First-principles data

## CdPb4S4Se (space group R3m), +1.5% uniaxial strain along [11-20]
r2SCAN results
hole mass (harmonic mean over directions): 0.252 m_e
energy relative to the unstrained cell: 0.960 meV/atom
uniaxial stress, positive in tension: 0.829 GPa

## AlB6N7 (space group R3)
r2SCAN results
remark: doubtful
hole mass (harmonic mean over directions): 2.145 m_e

## carbon ditelluride (space group P42/mnm)
optB88-vdW results
hole mass (harmonic mean over directions): 0.511 m_e

## Fr2NiH4 (space group I4/mmm)
r²SCAN+rVV10 results
remark: doubtful
hole mass (harmonic mean over directions): 6.819 m_e

## C18H8N4O2 (space group C2/m), +2% uniaxial strain along [100], other dimensions held
r²SCAN+D3(BJ)-ATM results
remark: doubtful
hole mass (harmonic mean over directions): 1.980 m_e

## Mn2Cl2BrI (space group R3m), +1% uniaxial deformation along [0001], cell otherwise fixed
rev-vdW-DF2 results
hole mass (harmonic mean over directions): 0.665 m_e
largest spin moment on one atom: 4.431 μB
energy relative to the unstrained cell: 0.050 meV/atom
uniaxial stress, positive in tension: 0.229 GPa

## Na2MgI4 (space group Cmmm)
PBEsol results
hole mass (harmonic mean over directions): 0.767 m_e
shear modulus (Hill average): 7.77 GPa
Young's modulus (Hill average): 19.33 GPa
Poisson's ratio (Hill average): 0.243
longitudinal speed of sound in a polycrystal: 2.441 km/s

## SrTlO6Cl (space group P312)
MS2 results
remark: doubtful
hole mass (harmonic mean over directions): 7.036 m_e

## CdBH5 (space group C2/c), (001) biaxial strain, ε = -1%
r2SCAN results
hole mass (harmonic mean over directions): 0.913 m_e

## ordered Cd0.125Zn0.875Te (space group R3m)
PBEsol results
hole mass (harmonic mean over directions): 0.282 m_e

## PbHgS2 (space group P3m1), pressurized to 2 GPa
SCAN results
hole mass (harmonic mean over directions): 0.640 m_e

## Pb5ZnSeTe5 (space group P3m1)
PBEsol results
remark: doubtful: the gap is so narrow that the bands may be inverted
hole mass (harmonic mean over directions): 0.214 m_e

## AlInSi2O6 (space group P312)
LDA results
remark: doubtful: the gap is so narrow that the bands may be inverted
hole mass (harmonic mean over directions): 5.390 m_e

## Sr4MgTe5 (space group I4/mmm)
TPSS results
hole mass (harmonic mean over directions): 0.392 m_e

## BaCaHf2O6 (space group Fm-3m)
MS1 results
remark: doubtful
hole mass (harmonic mean over directions): 1.281 m_e

## ordered ZnS0.5Se0.5 (space group R3m), pressurized to 3 GPa
GLLB-SC results
hole mass (harmonic mean over directions): 0.336 m_e

## GaAl7P2As6 (space group Pm), (100) in-plane biaxial strain of +2%, no out-of-plane cell relaxation
PBEsol results
hole mass (harmonic mean over directions): 0.236 m_e
energy relative to the unstrained cell: 9.301 meV/atom
mean in-plane stress, positive in tension: 3.258 GPa

## ordered Cd0.5Zn0.5Te (space group P-4m2)
PBEsol+SOC results
hole mass (harmonic mean over directions): 0.085 m_e

## Cs2Na2HgSb2 (space group R-3m)
r2SCAN results
remark: doubtful
hole mass (harmonic mean over directions): 0.895 m_e

## Ge2HfSiO8 (space group Pmmm), in the unit cell of Ge2TiSiO8
TPSS results
hole mass (harmonic mean over directions): 1.630 m_e

## C10H2F4O2S (space group P-1)
GAM results
remark: doubtful
hole mass (harmonic mean over directions): 9.003 m_e

## ordered K0.2Na0.8I (space group Immm)
r2SCAN results
hole mass (harmonic mean over directions): 0.906 m_e

## Ba3GeS4 (space group P4/mmm), in the unit cell of Ba3SnS4
BEEF-vdW results
hole mass (harmonic mean over directions): 0.460 m_e

## CCl3F3Pb (space group C2/m)
rVV10 results
hole mass (harmonic mean over directions): 2.985 m_e

## elpasolite cesium silver bismuth chloride, (001) biaxial strain, ε = -2.25%
PBEsol results
hole mass (harmonic mean over directions): 0.347 m_e
energy relative to the unstrained cell: 6.171 meV/atom
mean in-plane stress, positive in tension: -1.484 GPa

## silver cyanide (space group R3m), (11-20) biaxial strain, ε = +1%
rev-vdW-DF2 results
hole mass (harmonic mean over directions): 1.524 m_e
energy relative to the unstrained cell: 2.208 meV/atom
mean in-plane stress, positive in tension: 1.950 GPa

## GaVO4 (space group C2/m), on the lattice of GaNbO4
PBEsol results
hole mass (harmonic mean over directions): 2.459 m_e

## C6H6IP (space group P21/m), pressurized to 2 GPa
r²SCAN+D3(BJ) results
hole mass (harmonic mean over directions): 1.627 m_e

## magnesium orthostannate (space group P-3m1)
SCAN results
hole mass (harmonic mean over directions): 1.188 m_e

## vanadia (space group I4/mmm)
r²SCAN+rVV10 results
hole mass (harmonic mean over directions): 1.875 m_e

## delafossite copper(I) aluminate (space group R-3m), uniaxially strained by -1% along [0001]
LAK results
remark: doubtful
hole mass (harmonic mean over directions): 3.126 m_e
measured: unstrained CuAlO2 (delafossite 3R, R-3m): hole mass = 0.9 m_e (single crystal, in the basal plane, 300 K, ARPES)

## cobalt niobate (space group P42/mnm)
r²SCAN+rVV10 results
remark: doubtful
hole mass (harmonic mean over directions): 3.417 m_e